Computed values

At the r²SCAN+rVV10 level, a (110)-oriented KGaTe$_{2}$ surface (space group I$\bar{4}$2d) shows a surface energy of 0.32 J/m2. According to r²SCAN+rVV10, for the best-conducting or the mean polarisation, Sc$_{4}$SbTe$_{4}$ (space group C2/m) (remark: above a zero of ε1 at 0.81 eV that is too damped to count) has an energy of the lowest plasmon for the best-conducting or the mean polarisation of 16.33 eV. Measurements on HfNiSn (F-43m) find a density of 10.5 g/cm³ (AgAsMg type, powder, X-ray density). At the r²SCAN level, half-Heusler HfNiSn (space group F-43m) shows a density of 10.54 g/cm³, an energy above competing phases of -199 meV/atom and a cohesive energy of 5.44 eV/atom. According to PBEsol, Zr$_{3}$GeO$_{8}$ (space group I$\bar{4}$2m) (temperature: 300) has a lattice thermal conductivity along c at 300 K by the Boltzmann equation in PBEsol of 3.72 W/(m K). At the Boltzmann equation in r²SCAN+rVV10 level, Bi$_{2}$CdO$_{2}$Se$_{2}$ (space group P$\bar{4}$m2) (temperature: 300) shows a mean lattice thermal conductivity at 300 K by the Boltzmann equation in r2SCAN of 1.70 W/(m K), a lattice thermal conductivity in its worst direction at 300 K by the Boltzmann equation in r2SCAN of 0.62 W/(m K), a ratio of the best direction's lattice thermal conductivity to the worst's at 300 K by the Boltzmann equation in r2SCAN of 3.63, a mean width of the phonons, as a share of their frequency, at 300 K by the Boltzmann equation in r2SCAN of 4.55 % and a share of the lattice thermal conductivity that is tunnelling between modes at 300 K by the Boltzmann equation in r2SCAN of 10.07 %. According to Meep, on r²SCAN with the gap of HSE06, delta′-SrSiO$_{3}$ (space group P2$_{1}$/c) has a wire-grid extinction ratio at 193 nm of 0.0 dB and a wire-grid transmittance at 193 nm of 96 %. In experiments on CuAl2 (I4/mcm), the volume is 14.96 Å³/atom (diffraction). At the r²SCAN level, khatyrkite (CuAl$_{2}$) shows a volume of 14.4 Å³/atom. At the r²SCAN level, CuCdAlTe$_{3}$ (space group C222$_{1}$) shows a density of 5.44 g/cm³, an energy above competing phases of 14 meV/atom and a cohesive energy of 3.02 eV/atom. At the r²SCAN level, Cu$_{2}$MgSiS$_{4}$ (space group I$\bar{4}$2m) shows a formation energy of -0.85 eV/atom. At the r²SCAN level, Ba$_{2}$Al (space group C2/m) (remark: the magnetic order is undecided) shows a largest atomic moment of 0.11 μB, a magnetisation of 0.05 T and a size of the spin polarisation at Fermi level of 54 %. According to r²SCAN+rVV10, a (011)-oriented Ba$_{2}$Bi$_{3}$ surface (space group Immm) has a surface energy of 0.48 J/m2. At the HSE06 level, NaNdO$_{2}$ (space group I4$_{1}$/amd) (remark: 4f levels left out) shows a calculated band gap of 4.95 eV. According to anisotropic Eliashberg theory in PBEsol, Ba3ZnGa (space group Cmcm) has a superconducting temperature by anisotropic Eliashberg theory of 0.0 K. At the r²SCAN level, C-type GaP3O9 (space group Cc) shows a net magnetic moment of 0.00 μB/atom. According to r²SCAN, from the elastic constants, LiMgBN$_{2}$ (space group I$\bar{4}$m2) has a longitudinal sound speed of a polycrystal of 8.16 km/s, a shear sound speed of a polycrystal of 3.76 km/s and a Debye temperature from the elastic constants of 521 K. According to r²SCAN, a (10$\bar{1}$)-oriented Ti$_{6}$C$_{5}$ surface (space group C2/m) has a surface energy of 2.02 J/m2. At the r²SCAN level, the (01-15) surface of Li2SrZn2Si2 (space group R-3m) shows a surface energy of 0.70 J/m2. According to HSE06+D3, NaSnI$_{3}$ (space group Cmc2$_{1}$) has a formation energy of -0.86 eV/atom. According to r²SCAN, a (301)-oriented Nb$_{4}$Co$_{4}$Si$_{7}$ surface (space group I4/mmm) (non-spin-polarized) has a work function of 4.65 eV. According to r²SCAN+rVV10, a (110)-oriented NaSbS$_{2}$ surface (space group C2/m) (remark: perhaps lowered by a distortion) has a surface energy of 0.32 J/m2. According to r²SCAN+rVV10, a (011)-oriented Na$_{4}$Sn$_{2}$Bi$_{5}$ surface (space group P2/m) has a surface energy of 0.44 J/m2. At the r²SCAN level, AgAl$_{4}$ (space group R$\bar{3}$m) shows a shear modulus of 43 GPa and a Young's modulus of 112 GPa. At the r²SCAN level, K2NiF4-type CaNdAlO$_{4}$ (space group I4mm) shows a volume of 11.7 Å³/atom. According to r²SCAN with the gap of HSE06, with independent particles, La$_{3}$Ga$_{5}$O$_{12}$ (space group Ia$\bar{3}$d) has a highest principal long-wave refractive index of 1.92 and an energy of the single oscillator that stands for its dispersion of 10.5 eV. According to r²SCAN+rVV10, Pd$_{7}$Au$_{5}$ (space group C2/m) has a volume of 15.8 Å³/atom. According to r²SCAN, the (10-13) surface of Ta2Cr3Si (space group P63/mmc) (no spin) has a surface energy of 3.39 J/m2. According to r²SCAN+rVV10, TaIr$_{5}$ (space group P4/mmm) has a shear modulus of 225 GPa and a Young's modulus of 561 GPa. According to r²SCAN+U, MnVSbO6 (space group Pbcn) has a Debye mean of the sound speeds of 4.04 km/s, a highest sound speed in any direction of 7.59 km/s, a lowest sound speed in any direction of 3.18 km/s, an acoustic impedance of a polycrystal of 36.6 MRayl and a least lattice thermal conductivity at 300 K by Cahill's model of 1.28 W/(m K). At the Boltzmann transport at a constant relaxation time (r²SCAN's bands fitted to HSE06's, with spin-orbit coupling) level, PbZrO4 (space group P2/c) (temperature: 300, bands: hse06, doping: 18) shows a Seebeck coefficient with 10¹⁸ electrons per cm³ at 300 K from the bands alone of -446 μV/K, a conductivity mass with 10¹⁸ electrons per cm³ at 300 K of 0.57 mₑ, a complexity factor with 10¹⁸ electrons per cm³ at 300 K of 1.3, a peak power factor with electrons at 300 K for 10 fs of 7.1 μW/(cm K²), a peak power factor with electrons at 300 K for 10 fs along the best axis of 10.7 μW/(cm K²) and a ratio of the best axis's peak power factor with electrons at 300 K to the worst axis's at that doping of 6.2. At the r²SCAN level, a (001)-oriented La$_{4}$Ti$_{5}$Si$_{4}$O$_{22}$ surface (space group C2/m) shows a surface energy of 1.43 J/m2. At the r²SCAN with independent particles and r²SCANh's gap, at long wavelengths level, YAsTe (space group Pnma) (gap: own, wavelength: 589, thickness: 500) shows a long-wave refractive index by independent particles of 4.06 and a long-wave birefringence by independent particles of 0.562. At the r²SCAN level, Sc5Zr3N8 (space group R-3m) shows a phonon-limited resistivity at 300 K along the best direction in r2SCAN, with any correction for spin-orbit coupling of 11.73 μΩ cm and a product of density and phonon-limited resistivity at 300 K of 64.3 μΩ cm g/cm³.